SiGe [#51] was studied in DFT (LDA), where its theoretical E$_{g}$ (direct) equals 0.472 eV. the NbCo$_{2}$SbS$_{2}$(100) surface [#31] (film 5.4 angstroms in thickness) was studied in DFT-PBEsol (remark: doubtful: the gap is so narrow that the bands may be crossed or inverted), where its theoretical E$_{g}$ (direct) equals 0.181 eV. Within DFT-PBEsol, the Pb$_{3}$STe$_{2}$(100) surface [#139] (film 8.9 angstroms in thickness) is found to have a theoretical E$_{g}$ (direct) of 0.762 eV. the MgCdZn$_{2}$O$_{4}$(010) surface [#8] (film 5.0 angstroms in thickness) was studied in HSE06@PBE, where its theoretical E$_{g}$ (direct) equals 3.119 eV. Within HSE06@PBE, the AlAs(001) surface [#205] (film 3.5 angstroms in thickness) is found to have a theoretical E$_{g}$ (direct) of 2.900 eV. Experimentally, bulk AlAs (F-43m) has a smallest direct gap of 3.1 eV. Within DFT-HSE06, orthorhombic NbIr2BiS8 [No. 31] is found to have a theoretical E$_{g}$ (direct) of 0.895 eV. Within PBE0@PBE, MgZnO$_{2}$ [#123] is found to have a theoretical E$_{g}$ (direct) of 4.917 eV. In experiments on MgZnO2 (alloy, P63mc), the band gap is 4.5 eV (film). the Ga$_{2}$GeSiO$_{7}$(010) surface [#8] (film 8.1 angstroms in thickness) was studied in PBE+D3(BJ), where its theoretical E$_{g}$ (direct) equals 2.115 eV. antifluorite K$_{2}$S was studied in HSE06@PBE, where its theoretical E$_{g}$ (direct) equals 3.842 eV. the RbAsF$_{6}$(11$\bar{2}$0) surface [#148] (film 3.9 angstroms in thickness) was studied in HSE03, where its theoretical E$_{g}$ (direct) equals 7.461 eV. Within HSE06@PBE, a 2D slab of Sn$_{2}$SSe$_{3}$ [#7] (1 layer thick) is found to have a theoretical E$_{g}$ (direct) of 1.653 eV. A sheet of InGaSSe [R3m] (3 layers) was studied in HSE06@PBE, where its theoretical E$_{g}$ (direct) equals 1.537 eV. Within LDA (VWN), a 2D slab of Sn$_{2}$S$_{3}$Se [#26] (1 layer thick) is found to have a theoretical E$_{g}$ (direct) of 0.986 eV. Within DFT-HSE06, chalcostibite CuSbS$_{2}$ [#62] is found to have a theoretical E$_{g}$ (direct) of 1.710 eV. In experiments on it, the smallest direct gap is 1.6 eV (300 K, optical absorption). The (100) surface of SnGeO4 [P-421m] (7.0 Å film) was studied in DFT-HSE06, where its theoretical E$_{g}$ (direct) equals 3.135 eV. HfO2 [Pca21] was studied in DFT-PBEsol, where its theoretical E$_{g}$ (direct) equals 4.485 eV. Experimentally, HfO2 (phase not stated) has a smallest direct gap of 5.9 eV. Within HSE06@PBE, Cd$_{2}$ZnTe$_{3}$ [#156] is found to have a theoretical E$_{g}$ (direct) of 1.319 eV. the Zn$_{2}$SeS(100) surface [#31] (film 7.8 angstroms in thickness) was studied in DFT-HSE06, where its theoretical E$_{g}$ (direct) equals 3.597 eV. Within HSE06@PBE, GaAlN$_{2}$ [#31] is found to have a theoretical E$_{g}$ (direct) of 4.282 eV. the wurtzite AlN(10$\bar{1}$0) surface (film 10.7 angstroms in thickness) was studied in HSE06@PBE, where its theoretical E$_{g}$ (direct) equals 4.061 eV. Experiment gives bulk AlN (wurtzite, P63mc) a band gap of 6.2 eV (298 K). Within DFT-PBEsol, the vacancy-ordered double perovskite Rb$_{2}$TiCl$_{6}$(111) surface (film 17.7 angstroms in thickness) is found to have a theoretical E$_{g}$ (direct) of 2.203 eV. Within DFT-PBE, the In$_{2}$AlSb$_{3}$(11$\bar{2}$0) surface [#156] (film 4.5 angstroms in thickness) is found to have a theoretical E$_{g}$ (direct) of 1.411 eV. rock-salt PbTe [#225] was studied in PBE0@PBE, where its theoretical E$_{g}$ (direct) equals 1.587 eV. Measurements on PbTe (Fm-3m) find a smallest direct gap of 0.32 eV (rocksalt, 300 K). the α-GeTe(11$\bar{2}$0) surface (film 4.2 angstroms in thickness) was studied in DFT-PBE, where its theoretical E$_{g}$ (direct) equals 0.794 eV.